PBEsol+D3(BJ) run on Sn₂S₃Se (space group #8), under biaxial strain of +0.75% in the (100) plane finished: calculated smallest direct gap = 1.009 eV
r2SCAN run on wurtzite CuCl finished: calculated smallest direct gap = 1.176 eV; vs measured: CuCl (zincblende, F-43m): band gap 3.42 eV (4 K, exciton absorption series)
HSE06 run on barium strontium hafnium oxide (Ba₂SrHf₃O₉) (space group #164) finished: calculated smallest direct gap = 5.340 eV
PBE0 run on GaHF₂ (space group #123) finished: calculated smallest direct gap = 4.200 eV
PBE run on Li₂TaSbO₆ (space group #148) finished: calculated smallest direct gap = 3.414 eV
HSE06 run on HfZrTi2O8 (space group Cmm2), +1% uniaxial strain along [100] finished: calculated smallest direct gap = 4.017 eV
PBE run on hafnium zirconium oxide (HfZrO₄) (space group #12), in the HfTiO₄ lattice finished: calculated smallest direct gap = 5.058 eV
PBE run on strontium lead zirconium oxide (SrPbZr₂O₆) (space group #121), +3% strain applied along the [100] axis finished: calculated smallest direct gap = 3.383 eV
GW (G0W0 from PBE) run on Na2AuP (space group Cmcm), +1% uniaxial strain along [001], other dimensions held finished: calculated smallest direct gap = 0.589 eV
LDA run on BN (space group #216) finished: calculated smallest direct gap = 8.864 eV; vs measured: BN (hexagonal (layered), P63/mmc): smallest direct gap 6.42 eV (film, 300 K, photocurrent excitation spectroscopy)
GW (G0W0 from PBE) run on vacancy-ordered double perovskite Rb2PdCl6 (space group Fm-3m) finished: calculated smallest direct gap = 3.602 eV
PBEsol+D3(BJ) run on CuAu-ordered Ga2AsSb (space group P-4m2) (remark: doubtful: the gap is so narrow that the bands may be crossed or inverted) finished: calculated smallest direct gap = 0.021 eV; vs measured: GaAs0.5Sb0.5 (alloy, F-43m): band gap 0.81 eV
PBE0 run on indium gallium nitride (InGa₂N₃) (space group #21) finished: calculated smallest direct gap = 2.577 eV
HSE06@PBE run on indium gallium aluminum arsenide (InGaAlAs₃) (space group #156), +1.8% shear, axes [0001] and [112̄0] finished: calculated smallest direct gap = 0.885 eV
GW (G0W0 from PBE) run on magnesium tin oxide (MgSnO₃) (space group #161) finished: calculated smallest direct gap = 4.239 eV
HSE06@PBE run on magnesium zinc oxide (MgZnO₂) (space group #141), +1% strain applied along the [100] axis finished: calculated smallest direct gap = 4.740 eV; vs measured: MgZnO2 (alloy, P63mc): band gap 4.5 eV (film)
GW (G0W0 from PBE) run on strontium aluminum titanium oxide (SrAl₂TiO₆) (space group #123), in the SrAl₂ZrO₆ lattice finished: calculated smallest direct gap = 1.761 eV
PBEsol run on ScGaO3 (space group R32) finished: calculated smallest direct gap = 3.893 eV
PBEsol run on Sn₃GeS₈, nanosheet, uniaxial strain of +1% parallel to the shortest primitive vector finished: calculated smallest direct gap = 1.186 eV
AM05 run on aluminum lutetium oxide (AlLuO₃) (space group #156) finished: calculated smallest direct gap = 2.677 eV
PBE run on RbSnBr3 (space group Pm-3m), +1% biaxial strain in the (111) plane, other dimensions held finished: calculated smallest direct gap = 0.681 eV
AM05 run on Cd₆S₅Se (space group #12), in the Sn₆S₅Se lattice (remark: doubtful: the gap is so narrow that the bands may be crossed or inverted) finished: calculated smallest direct gap = 0.471 eV
PBE0 run on In2GaAlO6 (space group R3), at 5 GPa finished: calculated smallest direct gap = 4.485 eV
PBEsol run on Zn₂Sn₂P₃As (space group #5), (010) in-plane biaxial strain of +2%, no out-of-plane cell relaxation finished: calculated smallest direct gap = 0.359 eV